How well do first-principles methods describe NaInI4 (P21/c)?

### Volume
| source | value | notes |
|---|---|---|
| r2SCAN+rVV10 | 40.96 Å³/atom | calculated |
| experiment | 42.34 Å³/atom | diffraction |